First-principles data

With HSE, we obtain for CuNiSn4 in P4/mmm a volume of 21.2 Å³/atom.

Calculations on CaIn2O4 in Fd-3m with SevenNet-l3i5+D3(BJ) (machine-learned potential) yield a volume of 14.5 Å³/atom.

Calculations on CSn3Ta in Pm-3m with GGA-PBEsol yield a volume of 19.4 Å³/atom.

Calculations on GeHf2S4Se2 in Cm ([010] axis strained uniaxially by -0.5%) with vdW-DF yield a volume of 25.5 Å³/atom.

Calculations on BaO6PtSe in P312 with r2SCAN+D3(BJ) yield a volume of 14.3 Å³/atom.

With MACE-MPA-0 (machine-learned potential), we obtain for AgAl3Ni2 in Cmmm a volume of 13.5 Å³/atom.

With GFN1-xTB (tight binding), we obtain for zinc blende GeSi a volume of 23.1 Å³/atom.

Calculations on NiIn4Cu2 in I4/mmm with SevenNet-0 (machine-learned potential) yield a volume of 18.6 Å³/atom.

With WC, we obtain for BaO2Zn in Cmcm (-1.5% isotropic strain within the (001) plane) a volume of 15.0 Å³/atom. Measurements on unstrained BaO2Zn (P3121) find a volume of 17.00 Å³/atom (diffraction).

With LAK, we obtain for HfTi2O in Cmmm a volume of 15.0 Å³/atom.

Calculations on Nb3CrC4 in Pm-3m with r²SCAN yield a volume of 10.9 Å³/atom.

Calculations on LaCaAuAg in F-43m with MS0 yield a volume of 25.4 Å³/atom.

With r²SCAN, we obtain for AlGa2PSb2 in I-4m2 a volume of 21.2 Å³/atom.

With GGA-PBEsol, we obtain for GeSi5 in I-4m2 ([001] axis strained uniaxially by -2.4%) a volume of 20.2 Å³/atom.

With MS2, we obtain for LiPSr in P-6m2 a volume of 22.4 Å³/atom.

With r²SCAN, we obtain for zinc-blende AlP in F-43m (-0.8% biaxial strain in the (111) plane) a volume of 20.2 Å³/atom.

Calculations on AuBa2In3 in Cm (-1.5% isotropic strain within the (001) plane) with GGA-PBEsol yield a volume of 29.2 Å³/atom.

With r²SCAN, we obtain for Hg2OS in Cm a volume of 20.6 Å³/atom.

Calculations on Ag2CdSe3SiTe in Cm (+3% isotropic strain within the (100) plane) with vdW-DF-cx yield a volume of 27.0 Å³/atom.

With GGA-PBEsol, we obtain for RbTaO3 in R-3 a volume of 16.1 Å³/atom. As measured, RbTaO3 (C2/m) has a volume of 16.53 Å³/atom (diffraction).

Calculations on Ag2SSeSnTe in Cc with PET-OMat-S (machine-learned potential) yield a volume of 29.1 Å³/atom.

Calculations on Hg3Zn3Se3STe2 in Cm with r2SCAN+D3(BJ) yield a volume of 26.9 Å³/atom.

Calculations on Cd3Se2Te in Imm2 with B3LYP yield a volume of 32.5 Å³/atom.

Calculations on AgTe2Y in P-3m1 with GGA-PBEsol yield a volume of 27.2 Å³/atom.

Calculations on CIrLaSi in P4/nmm with HSE yield a volume of 17.2 Å³/atom.

With rSCAN, we obtain for CsI6InSr in P312 a volume of 53.7 Å³/atom.

With r2SCAN+rVV10, we obtain for PtTa4 in Fmmm a volume of 17.4 Å³/atom.

With BEEF-vdW, we obtain for MoReS6Ti in Cm (pressurized to 3 GPa) a volume of 17.6 Å³/atom.

Calculations on N2NbY in P6_3/mmc with HSE yield a volume of 12.0 Å³/atom.

Calculations on Ga4Ni2Y in I4/mmm with r²SCAN yield a volume of 15.2 Å³/atom.

With GGA-PBEsol, we obtain for AgPdSn4 in P4/mmm a volume of 23.5 Å³/atom.

With GGA-PBEsol, we obtain for NbZr2CN2 in Imm2 a volume of 11.6 Å³/atom.